At the optB86b-vdW level, dicalcium nitride (R3̄m) shows a bulk modulus of 37 GPa. When it is measured, the bulk modulus is 45 GPa (synchrotron powder XRD in a diamond-anvil cell at room temperature).